{"compound": "Mg2CdZnO4", "space_group": "P3m1", "system": "P3m1 atomic arrangement with 40% mixed pairs", "method": "DFT (PBEsol)", "remark": "doubtful: it includes the strain energy of another functional's geometry", "energy relative to the P3m1 order with 20% unlike pairs [meV/atom]": -0.721}
{"compound": "PtNi6", "space_group": "C2/m", "system": "treated as non-magnetic", "method": "r2SCAN meta-GGA", "computed band gap [eV]": 0.0}
{"compound": "AuPdNi2", "space_group": "I-4m2", "method": "EAM (force field)", "shear modulus (Hill average) [GPa]": 36.05, "Young's modulus (Hill average) [GPa]": 99.77, "elastic constant C11 [GPa]": 163.1, "elastic constant C12 [GPa]": 138.2, "elastic constant C13 [GPa]": 128.0, "elastic constant C33 [GPa]": 175.7}
{"compound": "copper antimony disulfide", "space_group": "C2/m", "method": "PBEsol+D3(BJ)", "density of states at the Fermi level [states/eV per atom]": 0.147}
{"compound": "GeSi2O6", "space_group": "C222", "system": "-1% [100] uniaxial strain", "method": "optB88-vdW", "energy relative to the unstrained cell [meV/atom]": 0.793, "uniaxial stress, positive in tension [GPa]": -1.088}
{"compound": "In2Ga6Se5S3", "space_group": "P3m1", "system": "uniaxial ε_[11-20] = +1.6%, ε⊥ = 0", "method": "PBE+D3(BJ)", "mean electron mass [electron masses]": 0.12}
{"compound": "γ-zirconium monohydride", "system": "under an applied pressure of 12 GPa", "method": "r2SCAN meta-GGA", "volume [Å³ per atom]": 12, "measured": "ZrH (P42/mmc) at ambient pressure: volume 13.01 Å³/atom (diffraction)"}
{"compound": "K2NiF4-type potassium tetrafluoromanganate(II)", "method": "SevenNet-0 (machine-learned potential)", "volume [Å³ per atom]": 17}
{"compound": "RuCoAl2", "space_group": "P21", "method": "DFT-LDA", "lattice constant a [Å]": 4.652, "lattice constant b [Å]": 4.626, "lattice constant c [Å]": 4.663, "density [g/cm³]": 7.083, "mean distance to the nearest neighbour [Å]": 2.387, "β of the conventional cell [°]": 90.44}
{"compound": "CdZnTe2", "space_group": "P3m1", "method": "DFT (PBEsol)", "hole mass (harmonic mean over directions) [m_e]": 0.182}
{"compound": "Pb2SnSe2Te", "space_group": "P3m1", "system": "under an applied pressure of 1.5 GPa", "method": "HSE06@PBE", "computed smallest direct gap [eV]": 0.453}
{"compound": "Hg2STe", "space_group": "P4/mmm", "system": "at 3 GPa", "method": "DFT (PBE)", "remark": "doubtful: it includes the strain energy of another functional's geometry", "enthalpy relative to the P4/nmm structure [meV/atom]": 33.40}
{"compound": "Co2AlBi", "space_group": "P21", "system": "-1% [010] uniaxial strain", "method": "DFT (PBE)", "volume [Å³ per atom]": 15}
{"compound": "SiP2O7", "space_group": "P63/m", "system": "-1.5% biaxial strain in the (0001) plane", "method": "DFT (PBEsol)", "volume [Å³ per atom]": 11, "measured": "unstrained SiP2O7 (P21/c): volume 10.88 Å³/atom (diffraction)"}
{"compound": "galena (lead sulfide)", "method": "PET-OMAD-S (machine-learned potential)", "volume [Å³ per atom]": 26, "measured": "volume 25.98 Å³/atom (200 K, diffraction)"}
{"compound": "NaSbTe2", "space_group": "R-3m", "system": "+1.2% [0001] uniaxial strain", "method": "CHGNet 0.3.0 (machine-learned potential)", "energy relative to the unstrained cell [meV/atom]": 0.088, "uniaxial stress, positive in tension [GPa]": 0.076}
{"compound": "molybdenum phosphide", "space_group": "P63/mmc", "system": "relaxed from P63/mmc", "method": "DFT-LDA", "density of states within about 0.2 eV of the Fermi level [states/eV per atom]": 0.435}
{"compound": "HfZrS4", "space_group": "P2/m", "method": "GW (G₀W₀@PBE)", "computed smallest direct gap [eV]": 1.723}
{"compound": "rhodium", "space_group": "Fd-3m", "method": "DFT-LDA", "density of states within about 0.2 eV of the Fermi level [states/eV per atom]": 2.137, "largest spin moment on one atom [μB]": 0.000}
{"compound": "Cd2SeTe", "space_group": "P3m1", "method": "DFT (PBE)", "volume [Å³ per atom]": 33}
{"compound": "Mg5ZnS6", "space_group": "C2/m", "system": "+2% [100] uniaxial strain", "method": "HSE06@PBE", "computed band gap [eV]": 2.8}
{"compound": "Nb4S7Se", "space_group": "Cm", "method": "PBE+D3(BJ)", "energy of formation [eV per atom]": -1.1}
{"compound": "ScTaMn4", "space_group": "P-6m2", "system": "+1.6% biaxial strain in the (0001) plane", "method": "DFT (PBEsol)", "computed band gap [eV]": 0.0}
{"compound": "CrFePtNi", "space_group": "Pmm2", "system": "(100) biaxial strain, ε = +1.5%", "method": "revTPSS", "computed band gap [eV]": 0.0}
{"compound": "GePb4C5", "space_group": "R3m", "method": "DFT-LDA", "density of states within about 0.2 eV of the Fermi level [states/eV per atom]": 0.211}
{"compound": "rock-salt PbTe", "space_group": "Fm-3m", "method": "DFT (PBEsol)", "mean electron mass [electron masses]": 0.12, "measured": "electron mass 0.21 m_e (halite, density-of-states)"}
{"compound": "Y", "space_group": "Fm-3m", "system": "at 6 GPa", "method": "DFT (PBEsol)", "density of states within about 0.2 eV of the Fermi level [states/eV per atom]": 1.255, "enthalpy relative to the hcp structure [meV/atom]": -0.460}
{"compound": "MoSSe", "space_group": "P-3m1", "system": "under an applied pressure of 2 GPa", "method": "DFT-LDA", "volume [Å³ per atom]": 17}
{"compound": "ScInN2", "space_group": "R-3m", "system": "+1% biaxial strain in the (0001) plane", "method": "PET-OMAD-S (machine-learned potential)", "energy relative to the unstrained cell [meV/atom]": 2.982, "mean in-plane stress, positive in tension [GPa]": 3.976}
{"compound": "MgZn3O4", "space_group": "Pm", "system": "shear strain of +1.5% between the [100] and [001] directions", "method": "PBE+D3", "mean electron mass [electron masses]": 0.21}
{"compound": "VNbSe4", "space_group": "Cmmm", "system": "(001) biaxial strain, ε = -2%", "method": "DFT (PBE)", "net moment [μB per atom]": 0.1}
{"compound": "rutile FeF2", "space_group": "P42/mnm", "system": "+1.12% shear strain between [110] and [001]", "method": "DFT (PBE)", "lowest optical phonon at the zone centre (negative if imaginary) [cm⁻¹]": 81.75}